DFT results

Crystal	Space group	Case	Method	Remark	Result	measured
Cu5 Ni1 Ru4	P3m1	-	r2SCAN	-	ΔEf 0.20 eV per atom	-
A15 V₃Au	-	-1% uniaxial strain parallel to [001]	r2SCAN	-	electronic DOS in a window of about ±0.2 eV centered on the Fermi energy 1.593 states/eV per atom; E_strained − E_unstrained 1.567 meV/atom; tension-positive uniaxial stress -3.420 GPa	-
Co2 Ge1 Si1 Ti2	Pmc2₁	Pmc21-ordered, unlike-pair fraction 67%	r2SCAN	-	cell volume per atom 13.2 Å³ per atom	-
La3In4Ge2	C2/m	-	r2SCAN	-	bulk modulus K 57 GPa	-
Co2 Fe2 Ni2 Pd1	Pm	Pm-ordered, unlike-pair fraction 46%	r2SCAN	doubtful: it includes the strain energy of another functional's geometry	ΔEf 0.04 eV per atom	-
C6F4I2	P21/c	at 2 GPa	r²SCAN+D3(BJ)	-	calculated direct gap Eg,dir 3.245 eV	-
Na1 O2 Y1	P6₃/mmc	P = 10 GPa	r2SCAN	-	cell volume per atom 12.7 Å³ per atom	Na1 O2 Y1 (C2/c) at ambient pressure: volume 13.62 Å³/atom (diffraction)
Al5 Co3 Ge1 Ru3	Cmm2	-	PBEsol+SOC	-	electronic DOS in a window of about ±0.4 eV centered on the Fermi energy 0.538 states/eV per atom	-
Cl2 Cu1	P2₁/c	-	rVV10	-	polycrystalline shear modulus in the Voigt-Reuss-Hill approximation 11.73 GPa; E_VRH 30.36 GPa; largest single-site spin moment (m_max) 0.513 μB; polycrystalline Poisson's ratio ν (Hill average) 0.295	Cl2 Cu1 (monoclinic layered, C2/m): ordered moment 0.5 μB (for Cu, 2 K, neutron powder diffraction)
Co1 Ni2 Pt12	I4/m	-	BEEF-vdW	-	net magnetization 0.45 Bohr magnetons per atom	-
CaMgZn2Se4	P1	-	PBEsol	-	electron effective mass m* 0.17 m₀	-
Be1 Li2 Si1 Te4	P1	+4.5% (001) biaxial strain	r2SCAN	-	cell volume per atom 31.3 Å³ per atom	-
Mo4 Se10 Ta1	P1	P = 4.5 GPa	LDA	-	electronic DOS in a window of about ±0.4 eV centered on the Fermi energy 0.313 states/eV per atom	-
B4 Pt1 V3	Pmmm	-3% (001) biaxial strain	r2SCAN	-	unit-cell edge length a 2.886 Å; unit-cell edge length b 3.015 Å; c-axis lattice parameter 8.438 Å; theoretical density 8.844 g/cm³; mean NN distance 1.990 Å; d_min(Pt–first shell) 2.411 Å	-
Co6 Pd1 Ru1	Pmm2	-	PBEsol	-	ΔEf 0.14 eV per atom	-
Pt1 S6 Sn2	-	nanosheet	MS0	-	calculated Eg 2.01 eV	-
Co1 Sc3 Zn2	P4/mmm	-	r2SCAN	-	calculated Eg 0.00 eV	-
As4 Ca1 Mg5	P-3m1	-	PBEsol	-	ΔEf -0.77 eV per atom	-
Ag1 Al1 Sc4 Se8	P-42m	-2.4% uniaxial strain parallel to [100]	OFR2	-	directionally averaged hole effective mass (harmonic mean) 1.238 m₀	-
Na2 Nb1 O4 Tl1	I-42m	-	LDA	-	ΔEf -2.23 eV per atom	-
Re5S2Se4Te4	P3m1	-	r²SCAN+rVV10	-	ΔEf 0.06 eV per atom	-
Co4 In1 Sb1 Sn2	I4/mmm	-	PBEsol	-	ΔEf 0.33 eV per atom	-
Cr2 Fe1 Pt9	P4/mmm	-	HSE12	-	electronic DOS in a window of about ±0.4 eV centered on the Fermi energy 0.329 states/eV per atom; near-EF spin polarization 1.17 %; largest single-site spin moment (m_max) 3.888 μB	-
NiAs-type PtSb	P63/mmc	-	HISS+SOC	-	electronic DOS in a window of about ±0.2 eV centered on the Fermi energy 0.318 states/eV per atom; average Fermi velocity 9.271 10⁵ m/s	-
TaNiPt	C2/m	+2% biaxial strain in the (001) plane	CHGNet 0.3.0 (machine-learned potential)	-	E_strained − E_unstrained 4.098 meV/atom; average in-plane normal stress (+ tensile, − compressive) 2.006 GPa	-
Al1 N4 Sc2 Y1	Cmm2	-	HSE06	-	ΔEf -1.70 eV per atom	-
As1 S1	Fm-3m	-	PBEsol+D3(BJ)	doubtful: it includes the strain energy of another functional's geometry	relative total energy (C2/c phase taken as zero) 59.98 meV/atom	-
Al1 Nb3	P4/mmm	+1.5% [110]/[001] shear strain	r²SCAN-L	doubtful	average Fermi velocity 3.302 10⁵ m/s	-
Ag1 Br4 Cu1 Zn1	P1	P1-ordered, unlike-pair fraction 67%	r2SCAN	-	cell volume per atom 27.6 Å³ per atom	-
N1 Pb1 Ti2	R-3m	-	HSE06	-	electronic DOS in a window of about ±0.2 eV centered on the Fermi energy 0.422 states/eV per atom; average Fermi velocity 5.488 10⁵ m/s	-
Ag1 Ga1 Te2	I4/mcm	-	HSE06	-	calculated Eg 0.00 eV	Ag1 Ga1 Te2 (chalcopyrite, I-42d): band gap 1.32 eV (direct)
Li4SnSiS6	P1	+4.5% uniaxial strain along [100], other dimensions held	r2SCAN	-	median of the optical transition energies 6.921 eV; E_strained − E_unstrained 8.460 meV/atom; tension-positive uniaxial stress 2.978 GPa	-